MACE-MPA-0 (machine-learned potential) run on Y5AsSb4 (I4/mmm) (remark: without LO-TO splitting) finished: highest-frequency Γ mode without LO–TO splitting = 175 cm^-1
PET-OMat-S (machine-learned potential) run on Nb3TaCN3 (P4mm) (remark: without LO-TO splitting) finished: highest-frequency Γ mode without LO–TO splitting = 588 cm^-1
PET-OMat-S (machine-learned potential) run on intermetallic RuNi2Al3 (P4/mmm) (remark: without LO-TO splitting) finished: highest-frequency Γ mode without LO–TO splitting = 369 cm^-1
DFT-LDA run on Zr2Se (zirconium selenide) (P-3m1) (remark: without LO-TO splitting) finished: highest-frequency Γ mode without LO–TO splitting = 246 cm^-1
PET-OMat-S (machine-learned potential) run on Mg2YCo2 (I4/mmm) (remark: without LO-TO splitting) finished: highest-frequency Γ mode without LO–TO splitting = 333 cm^-1
GGA-PBEsol run on hexagonal PdTe, +0.5% isotropic strain within the (0001) plane (remark: without LO-TO splitting) finished: highest-frequency Γ mode without LO–TO splitting = 190 cm^-1
optB88-vdW run on PNO2Cl6 (C2/m) (remark: without LO-TO splitting) finished: highest-frequency Γ mode without LO–TO splitting = 2169 cm^-1
r²SCAN run on Mg3AsCl3 (Pm-3m) (remark: without LO-TO splitting) finished: highest-frequency Γ mode without LO–TO splitting = 301 cm^-1
GGA-PBEsol run on intermetallic Pd5Al3 (Cmmm) (remark: without LO-TO splitting) finished: highest-frequency Γ mode without LO–TO splitting = 332 cm^-1
PET-OMat-S+D3(BJ) (machine-learned potential) run on CdGaAsSe (R3m) (remark: without LO-TO splitting) finished: highest-frequency Γ mode without LO–TO splitting = 245 cm^-1
GGA-PBEsol run on alpha-cristobalite SiO2 (remark: without LO-TO splitting) finished: highest-frequency Γ mode without LO–TO splitting = 1178 cm^-1 [measured: highest zone-centre phonon 1196 cm⁻¹ (powder, infrared spectroscopy)]
vdW-DF-cx run on Rb2AuBr (rubidium gold bromide) (Fm-3m) (remark: without LO-TO splitting) finished: highest-frequency Γ mode without LO–TO splitting = 90 cm^-1
SevenNet-l3i5 (machine-learned potential) run on BaIrF6 (barium iridium fluoride) (R-3m), +0.75% isotropic strain within the (11-20) plane (remark: without LO-TO splitting) finished: highest-frequency Γ mode without LO–TO splitting = 574 cm^-1
GGA-PBEsol run on Cd2Pb2S3Te (R3m) (remark: without LO-TO splitting) finished: highest-frequency Γ mode without LO–TO splitting = 277 cm^-1
CHGNet 0.3.0 (machine-learned potential) run on Sc2CSb (P63/mmc) (remark: without LO-TO splitting) finished: highest-frequency Γ mode without LO–TO splitting = 277 cm^-1
r²SCAN run on LaBrClI (Pm), applied [100]–[010] shear of +2.25% (remark: without LO-TO splitting) finished: highest-frequency Γ mode without LO–TO splitting = 212 cm^-1